DFT results

LaSeO3Cl in P21/m | r2SCAN meta-GGA (remark: without LO-TO splitting) | highest phonon wavenumber at q = 0 (without LO–TO splitting): 856 cm⁻¹
SnCuAuMg in F-43m | rev-vdW-DF2 (remark: without LO-TO splitting) | highest phonon wavenumber at q = 0 (without LO–TO splitting): 198 cm⁻¹
TiHf2Se3Te3 in P3m1, +3% uniaxial strain parallel to [11-20] | r²SCAN+D3(BJ) (remark: without LO-TO splitting) | highest phonon wavenumber at q = 0 (without LO–TO splitting): 263 cm⁻¹
PbCs2Cl4Br2 in I4/mmm, using the Cs2GeCl4Br2 cell parameters | HSE06 hybrid DFT (remark: without LO-TO splitting) | highest phonon wavenumber at q = 0 (without LO–TO splitting): 256 cm⁻¹
TlAlSc2 in Fm-3m | PET-OMat-S (machine-learned potential) (remark: without LO-TO splitting) | highest phonon wavenumber at q = 0 (without LO–TO splitting): 229 cm⁻¹
NbRbSe3 in Cmc21 | SevenNet-l3i5 (machine-learned potential) (remark: without LO-TO splitting) | highest phonon wavenumber at q = 0 (without LO–TO splitting): 297 cm⁻¹
InAl2Y3N6 in C2/m, using the Y3Sc2InN6 cell parameters | r2SCAN meta-GGA (remark: without LO-TO splitting) | highest phonon wavenumber at q = 0 (without LO–TO splitting): 650 cm⁻¹
InAg2Hf in F-43m | PET-OMAD-S (machine-learned potential) (remark: without LO-TO splitting) | highest phonon wavenumber at q = 0 (without LO–TO splitting): 155 cm⁻¹
Zn6AuPdIr4 in I4/mmm, -1% uniaxial strain parallel to [001] | GGA-PBEsol (remark: without LO-TO splitting) | highest phonon wavenumber at q = 0 (without LO–TO splitting): 240 cm⁻¹
In3Al2AsSb4 in R3m | DFT-LDA (remark: without LO-TO splitting) | highest phonon wavenumber at q = 0 (without LO–TO splitting): 352 cm⁻¹
AgNa2AsSe4 in I-4 | r2SCAN meta-GGA (remark: without LO-TO splitting) | highest phonon wavenumber at q = 0 (without LO–TO splitting): 280 cm⁻¹
rhombohedral barium bismuthate, +0.75% (11-20) biaxial strain | r2SCAN meta-GGA (remark: doubtful: the cells may differ in a second way, such as a distortion that only some of them made, so their differences needn't come from the stated change; without LO-TO splitting) | highest phonon wavenumber at q = 0 (without LO–TO splitting): 513 cm⁻¹; vs expt.: unstrained BaBiO3 (monoclinic distorted perovskite, C2/m): highest zone-centre phonon = 570 cm⁻¹ (Raman scattering)
TiAuZn2 in P4/mmm | SevenNet-0 (machine-learned potential) (remark: without LO-TO splitting) | highest phonon wavenumber at q = 0 (without LO–TO splitting): 202 cm⁻¹
LaScS2 in P4/mmm | HISS (remark: without LO-TO splitting) | highest phonon wavenumber at q = 0 (without LO–TO splitting): 340 cm⁻¹
Rb2K2HgP2 in R-3m | PET-MAD-S 1.6+D3(BJ) (machine-learned potential) (remark: without LO-TO splitting) | highest phonon wavenumber at q = 0 (without LO–TO splitting): 331 cm⁻¹
SnSrK2Te4 in I-42m, +0.75% uniaxial strain parallel to [100] | r2SCAN meta-GGA (remark: without LO-TO splitting) | highest phonon wavenumber at q = 0 (without LO–TO splitting): 179 cm⁻¹
WHfB2 in Amm2 | GGA-PBEsol (remark: without LO-TO splitting) | highest phonon wavenumber at q = 0 (without LO–TO splitting): 633 cm⁻¹
AlLuY2S6 in R3 | r2SCAN meta-GGA (remark: without LO-TO splitting) | highest phonon wavenumber at q = 0 (without LO–TO splitting): 343 cm⁻¹
HgCuZr2 in P4/mmm | GGA-PBEsol (remark: without LO-TO splitting) | highest phonon wavenumber at q = 0 (without LO–TO splitting): 177 cm⁻¹
Zn3Hg4Se2Te5 in R3m, (11-20) in-plane biaxial strain of +2.4%, no out-of-plane cell relaxation | Stillinger-Weber (force field) (remark: without LO-TO splitting) | highest phonon wavenumber at q = 0 (without LO–TO splitting): 280 cm⁻¹
CdSr2O3 in Imm2, +2.4% (001) biaxial strain | GGA-PBEsol (remark: without LO-TO splitting) | highest phonon wavenumber at q = 0 (without LO–TO splitting): 450 cm⁻¹
Pt5Ta in Cmmm, under an applied pressure of 4 GPa | GGA-PBEsol (remark: without LO-TO splitting) | highest phonon wavenumber at q = 0 (without LO–TO splitting): 188 cm⁻¹
AlZr2C in R3m | SevenNet-0 (machine-learned potential) (remark: without LO-TO splitting) | highest phonon wavenumber at q = 0 (without LO–TO splitting): 487 cm⁻¹
TiSn2S3Se3 in P3m1 | rVV10 (remark: without LO-TO splitting) | highest phonon wavenumber at q = 0 (without LO–TO splitting): 317 cm⁻¹
SnGe3Si6 in I-4m2, -1% uniaxial strain along [110] | GFN1-xTB (tight binding) (remark: without LO-TO splitting) | highest phonon wavenumber at q = 0 (without LO–TO splitting): 464 cm⁻¹
RhRb3H6 in Fm-3m | r2SCAN meta-GGA (remark: without LO-TO splitting) | highest phonon wavenumber at q = 0 (without LO–TO splitting): 1934 cm⁻¹
LaKO2 in P63/mmc | GGA-PBEsol (remark: without LO-TO splitting) | highest phonon wavenumber at q = 0 (without LO–TO splitting): 433 cm⁻¹
cadmium nitride in C2/m | r2SCAN meta-GGA (remark: without LO-TO splitting) | highest phonon wavenumber at q = 0 (without LO–TO splitting): 486 cm⁻¹
TaNb2 in C2/m, +1.5% [100] uniaxial strain, lateral dimensions fixed | r2SCAN meta-GGA (remark: without LO-TO splitting) | highest phonon wavenumber at q = 0 (without LO–TO splitting): 187 cm⁻¹
InSr2O3F in P4/nmm, using the Ba2InO3F cell parameters | HISS (remark: without LO-TO splitting) | highest phonon wavenumber at q = 0 (without LO–TO splitting): 595 cm⁻¹
BeCaPH in P3m1 | HSEsol (remark: without LO-TO splitting) | highest phonon wavenumber at q = 0 (without LO–TO splitting): 1442 cm⁻¹
potassium aurate in Cmcm | GGA-PBEsol (remark: without LO-TO splitting) | highest phonon wavenumber at q = 0 (without LO–TO splitting): 605 cm⁻¹